DFT (r2SCAN) gives Sc₄Pd₂AgIn (space group R3̄m, rhombohedral) (-1% biaxial strain parallel to (112̄0)) an atomic volume of 19.3 A^3/atom. LDA (VWN) predicts that VNi₂Ge (space group I4/mmm, tetragonal) has a theoretical VBM–CBM gap of 0.00 eV. hybrid DFT (HSE06) gives scheelite-type ScVO₄ an atomic volume of 10.4 A^3/atom. In the lab, ScVO4 (I41/amd) shows a volume of 11.79 Å³/atom (296 K, diffraction). hybrid DFT (HSE06) gives NbAu (space group P4/mmm, tetragonal) an atomic volume of 17.3 A^3/atom. DFT-PBEsol gives V12PbAs3 (space group Fm-3) (on the lattice of V12GeAs3) a theoretical VBM–CBM gap of 0.00 eV. hybrid DFT (HSE06) predicts that K₂CuCl₃ (space group I4/mmm, tetragonal) has a theoretical VBM–CBM gap of 3.15 eV. DFT (r2SCAN) gives PbHgSe2 (space group P4/mmm) a DOS within ~0.2 eV of E_F of 0.279 states/eV per atom. BEEF-vdW predicts that HfZrIr₆B (space group F4̄3m, cubic) (+3% biaxial strain parallel to (001)) has a DOS within ~0.2 eV of E_F of 0.442 states/eV per atom. DFT (r2SCAN) gives PtZnC₄N₄ (space group P4₂/mcm, tetragonal) (at p = 3 GPa) a hole effective mass m_h* harmonically averaged over directions of 7.756 m0. LAK gives ordered In₀.₈Al₀.₂P₀.₈Sb₀.₂ (space group Imm2, orthorhombic) (+3% biaxial strain parallel to (001)) an E_strain of 13.26 meV atom⁻¹ and an avg. in-plane stress (+ = tension) of 2.594 GPa. DFT (r2SCAN) predicts that AlWTiHf₂N₅ (space group Imm2, orthorhombic) (uniaxial [010] strain of -2%) has a DOS within ~0.2 eV of E_F of 0.354 states/eV per atom, an E_strain of 7.466 meV atom⁻¹ and a σ (uniaxial, tension positive) of -12.00 GPa. DFT-PBEsol gives TiZr3O8 (space group P-4m2) a lowest zone-center optical phonon frequency (negative if imaginary) of -174.9 cm-1, an average electronic part of the relative permittivity of 6.313, an orientationally averaged refractive index in the long-wavelength limit of 2.513 and a birefringence Δn (n_e − n_o) of -0.235.